Simulation summary

Task: estimate the r2SCAN result for Ba1 O3 Te1 (R3m, rhombohedral) (remark: without LO-TO splitting).
Answer: highest phonon wavenumber at q = 0 (without LO–TO splitting) 611 cm-1
In experiments on Ba1 O3 Te1 (P21/m), the highest zone-centre phonon is 750 cm⁻¹ (infrared absorption).